First-principles data

With DFT (r2SCAN), we obtain for ilmenite-type MgGeO3 (R-3) an atomic volume of 10 Å³/atom. Measurements on MgGeO3 (R-3) find a volume of 9.67 Å³/atom (diffraction).
Calculations on TaW$_3$C$_2$N$_2$ (Cm) (+0.8% axial strain in the [001] direction) with DFT (PBEsol) yield an atomic volume of 10 Å³/atom.
With DFT (r2SCAN), we obtain for AgVO$_3$ (C2/m) a mean V-site bond distance (CN = 6) of 2.040 Å.
With hybrid DFT (HSE06), we obtain for Na$_2$CdCl$_4$ (C2/m) (remark: doubtful: it includes the strain energy of another functional's geometry) an E$_f$ of -1.6 eV atom⁻¹.